Computed values

When Si (Fd-3m) is measured, the volume is 20.02 Å³/atom (diffraction).
Task: estimate the PBEsol result for bct Si (I4/mmm, No. 139).
Answer: volume per atom 21 Å³ per atom